According to MACE-MPA-0 (machine-learned potential), Zr2PdPtGe2 in #26 has a lowest optical phonon at the zone centre (negative if imaginary) of 74.64 cm⁻¹.
According to DFT-PBEsol, Sc2Ti2Ir3 in #166 (+3% [1-100] uniaxial strain, lateral dimensions fixed) has a mean distance to the nearest neighbour of 2.675 Å, a shortest distance from Ir to its first shell of neighbours of 2.614 Å and a longest distance from Ir to its first shell of neighbours of 3.066 Å.
At the DFT-PBEsol level, Nb3SnS6 in P6322 shows a formation energy of -1.15 eV per atom.
According to MACE-MPA-0 (machine-learned potential), Ta2CrS6 in #162 (remark: doubtful: it includes the strain energy of another functional's geometry) has a formation energy of -0.90 eV per atom.
At the PBEsol+SOC level, cubic perovskite KMnCl3 shows a calculated band gap of 2.50 eV.
According to DFT-PBEsol, SrPb4Se4S in #71 (-1% isotropic strain within the (100) plane) has a mean electron effective mass of 0.25 electron masses.
At the DFT-HSE06 level, Ni2CuIn4 in R-3m (on the lattice of Ni2CuSn4) shows a calculated band gap of 0.00 eV.
According to DFT-PBEsol, Nb3Mn2Ag in #123 has an elastic constant C33 of 263.4 GPa, an elastic constant C44 of 74.97 GPa, a Poisson's ratio (Hill average) of 0.331, a longitudinal speed of sound in a polycrystal of 5.643 km/s, a transverse speed of sound in a polycrystal of 2.839 km/s and an elastic Debye temperature of 383.6 K.
According to DFT-PBEsol, CoAgSn2 in P-3m1 (remark: without LO-TO splitting) has a highest zone-center phonon frequency of 227 cm⁻¹.
According to HISS, WZr2Se3Te3 in Cm (at 4 GPa) has a calculated band gap of 0.00 eV.
At the r2SCAN+D3(BJ) level, NbOBr3 in #39 shows a calculated band gap of 2.11 eV.
At the DFT-HSE06 level, Ti4GaC2O in #187 shows a volume of 11.6 Å³ per atom.
According to SevenNet-l3i5 (machine-learned potential), Sc4Pd5In in #123 has a lowest optical phonon at the zone centre (negative if imaginary) of 32.11 cm⁻¹.
According to DFT-PBEsol, MnFe5Ga4 in #123 has a transverse speed of sound in a polycrystal of 3.285 km/s and an elastic Debye temperature of 485.4 K.
At the DFT-r2SCAN level, NaZnCoH6 in #149 shows a lowest optical phonon at the zone centre (negative if imaginary) of 125.5 cm⁻¹.
According to QSGW, rutile MgF2 in P42/mnm (+3% biaxial strain in the (110) plane) has a calculated smallest direct gap of 13.45 eV. When unstrained MgF2 (P42/mnm) is measured, the band gap is 12.0 eV.
According to RPA@r2SCAN, MgSb2O6 in #162 has a formation energy of -1.91 eV per atom. When MgSb2O6 (bystromite (tetragonal), P42/mnm) is measured, the formation enthalpy is -1743 kJ/mol (powder, 298.15 K, high-temperature oxide melt solution calorimetry).
At the mBEEF level, C5H8F4N2O in #15 (at 0.5 GPa) shows a calculated smallest direct gap of 4.991 eV.
At the DFT-HSE06 level, NbW2Ge2Si4 in Fmm2 (-0.75% uniaxial strain along [010]) shows a density of states within about 0.2 eV of the Fermi level of 0.239 states/eV per atom.
At the DFT-HSE06 level, Sc2Zn2O5 in P-3m1 shows a calculated smallest direct gap of 4.181 eV.
At the PET-MAD-S 1.6 (machine-learned potential) level, Pb2HfSe4 in #139 (remark: without LO-TO splitting) shows a highest zone-center phonon frequency of 235 cm⁻¹.
At the optPBE-vdW level, SrMnIrAs2 in #22 shows a volume of 20.4 Å³ per atom.
At the DFT-HSE06 level, Au2CdGeS4 in #31 shows an onset of strong absorption (10 per μm) of 3.264 eV, a reflectance at 589 nm of 22.53 %, a refractive index at 589 nm of 2.807, a refractive index at 193 nm of 2.203 and an extinction coefficient at 193 nm of 1.584.
According to TASK, PbGeTeO6 in #149 has a calculated smallest direct gap of 3.769 eV.
At the DFT (LDA) level, Cr3AlN2 in #194 shows a net magnetic moment of 0.72 μB per atom.
At the DFT-PBEsol level, In2TeO6 in #64 shows a reflectance at 589 nm of 18.43 %, a refractive index at 589 nm of 2.470, an extinction coefficient at 589 nm of 0.270, a refractive index at 193 nm of 2.166 and an extinction coefficient at 193 nm of 0.614.
At the DFT (LDA) level, AlB3N2As2 in #187 shows a volume of 14.1 Å³ per atom.
At the HSE06+BSE level, BaLaZnNbO6 in #1 (uniaxial [001] strain of -1%) (remark: doubtful) shows a binding energy of the lowest direct exciton of 0.527 eV, an energy of the lowest bright exciton of 4.365 eV and a refractive index at 589 nm with excitons of 2.272.
At the DFT-PBEsol level, Ta2W3Al2 in R-3m shows a lowest optical phonon at the zone centre (negative if imaginary) of 98.70 cm⁻¹.
At the DFT-r2SCAN level, Rh2Pd3 in #166 (at 2 GPa) shows a density of states within about 0.2 eV of the Fermi level of 1.659 states/eV per atom.
At the AM05 level, Fe5Ge in P-3m1 shows a calculated band gap of 0.00 eV.
At the DFT-PBEsol level, NbMoTi2O8 in C222 (-1.5% biaxial strain in the (001) plane) shows a net magnetic moment of 0.21 μB per atom.